Simulation summary

ZrNbTiN3 (space group P6322); MS-B86bl; cell volume per atom: 11.1 A^3/atom
Te (space group P3121), +0.5% uniaxial strain along [0001]; PBEsol+D3(BJ) (remark: doubtful: it relaxed to a cell whose proportions differ from the given one's by over 8%); cell volume per atom: 30.9 A^3/atom; vs measured: unstrained Te (P3121): volume = 33.99 Å³/atom (diffraction)